Computed values

When the (001) surface of Cu2S2Sr in Pnma, #62 (top layer SrS, then Cu, from the bulk band edges) is calculated with r2SCAN, the electron affinity is 1.9 eV.
When the (111) surface of O4TaW in Cmmm, #65 (top layer 2 O, then TaW, from the bulk band edges) is calculated with r2SCAN+U, the electron affinity is 4.0 eV.
When the (001) surface of BaPt2S3 in P41212 (ending in BaS2 (out of BaS3) over 2 Pt, from the bulk band edges) is calculated with HSE06, the electron affinity is 2.3 eV.
When the (10-17) surface of Ba6Nb4O18Sn in R-3m, #166 (top layer a half layer of O, then Sn, from the bulk band edges) is calculated with r2SCAN, the electron affinity is 2.3 eV.
When the (110) surface of Ag2BS4Sb in Pmn21, #31 (top layer BS, then S, from the bulk band edges) is calculated with r2SCAN, the electron affinity is 4.3 eV.
When the (110) surface of Al2Bi4Sr3 in C2/c, #15 (top layer a half layer of Sr, then Bi, from the bulk band edges) is calculated with r2SCAN+rVV10, the electron affinity is 2.4 eV.
We ran HSE06 on the (100) surface of tetragonal rutile tin(IV) oxide (top layer O, then Sn, from the bulk band edges) and found that its electron affinity is 6.5 eV. In experiments on SnO2 (P42/mnm), the electron affinity is 4.9 eV.
When the (110) surface of Cu2Al2TeSe3 in C2 (ending in Te over Al, from the bulk band edges) is calculated with r2SCAN, the electron affinity is 3.8 eV.
We ran HSE06 on the (010) surface of CoC4N2H4Cl2 in Cmmm, #65 (top layer 2 H, then Cl, from the bulk band edges) and found that its electron affinity is 3.7 eV.
When the (110) surface of AlFeRhTi in F-43m, #216 (top layer AlFeRhTi, then AlFeRhTi, from the bulk band edges) is calculated with HSE06, the electron affinity is 3.3 eV.
When the (11-20) surface of AlO6Y3 in R-3, #148 (top layer a half layer of O, then Y, from the bulk band edges) is calculated with HSE06, the electron affinity is -0.2 eV.
We ran r2SCAN on the (100) surface of BrMoO4Pr in P-1, #2 (top layer O, then O and Br, from the bulk band edges) (remark: 4f levels left out) and found that its electron affinity is 5.1 eV.
When the (011) surface of α-stannous selenide (top layer Se, then Sn, from the bulk band edges) is calculated with HSE06, the electron affinity is 4.0 eV. When SnSe (orthorhombic (GeS-type, Pnma)) is measured, the electron affinity is 4.03 eV ((100) face, photoemission plus optical absorption).
We ran HSE06 on the (100) surface of magnesium amidoborane monoammoniate in P21/c, #14 (top layer a half layer of H, then N, from the bulk band edges) and found that its electron affinity is -0.6 eV.
We ran HSE06 on the (100) surface of C5A3 (C5A3) (top layer CaAl2O4, then 2 O, from the bulk band edges) and found that its electron affinity is 1.6 eV.
When the (02-21) surface of Cu3STe3V in R3m, #160 (top layer Cu, then 2 Cu, from the bulk band edges) is calculated with r2SCAN, the electron affinity is 4.8 eV.
We ran HSE06 on the (001) surface of BeAlSiO4(OH) in P21/c (ending in H over O, from the bulk band edges) and found that its electron affinity is 1.4 eV.
We ran r2SCAN on the (001) surface of Gd11O24Y5 in C2, #5 (top layer GdO2, then O, 2 Y, O, GdO2, GdO3 and 2 Gd, from the bulk band edges) and found that its electron affinity is 1.0 eV.
When the (21-30) surface of silicon(IV) oxide in P6322, #182 (top layer O, then Si2O, O and O, from the bulk band edges) is calculated with r2SCAN, the electron affinity is 3.6 eV. In the lab, SiO2 (phase not stated) shows an electron affinity of 0.9 eV.
When the (110) surface of Al4Sb3As in P-43m (ending in Al over 2 Sb, from the bulk band edges) is calculated with HSE06, the electron affinity is 3.9 eV.
When the (10-1) surface of Ba2Bi2O5 in P21/c (ending in BaO over Bi, from the bulk band edges) is calculated with HSE06, the electron affinity is 1.6 eV.
We ran r2SCAN on the (101) surface of SrCaZn2F8 in I-4 (ending in SrF over F, from the bulk band edges) and found that its electron affinity is 1.1 eV.
When the (110) surface of SrSnF6 in Fm-3m (ending in 2 F over SrSnF2, from the bulk band edges) is calculated with HSE06, the electron affinity is 3.2 eV.
We ran HSE06 on the (010) surface of Gd3NbO7 in P-1, #2 (top layer a half layer of O, then 2 O, 2 Gd, 2 Gd, 2 O, 2 O and 2 O, from the bulk band edges) and found that its electron affinity is 2.2 eV.
We ran HSE06 on the (111) surface of cubic dipotassium hexabromoplatinate in Fm-3m, #225 (top layer KBr3, then Pt, from the bulk band edges) and found that its electron affinity is 4.9 eV.
We ran r2SCAN on the (110) surface of calcium fluorotitanate in Fm-3m, #225 (top layer 2 F, then CaTiF2, from the bulk band edges) and found that its electron affinity is 4.5 eV.
We ran r2SCAN on the (012) surface of monoclinic strontium metaniobate (top layer 2 O, then SrO2, from the bulk band edges) and found that its electron affinity is 3.0 eV.
When the (010) surface of CaMoO6Sr2 in P21/c, #14 (top layer O, then O and Sr, from the bulk band edges) is calculated with r2SCAN, the electron affinity is 3.8 eV.
We ran HSE06 on the (010) surface of Mg3O4Zn in Cmmm, #65 (top layer MgZnO2, then Mg2O2, from the bulk band edges) and found that its electron affinity is 0.9 eV.
We ran HSE06 on the (101) surface of CdCl3H3O in Pnma, #62 (top layer Cl, then 2 Cl, from the bulk band edges) and found that its electron affinity is 3.5 eV.
We ran r2SCAN+rVV10 on the (101) surface of CdMg2Se3 in Cc, #9 (top layer CdMg2Se3, then CdMg2Se3, from the bulk band edges) and found that its electron affinity is 4.0 eV.
When the (20-21) surface of CuLuS2 in P3m1, #156 (top layer S, then Cu, from the bulk band edges) is calculated with r2SCAN, the electron affinity is 3.9 eV.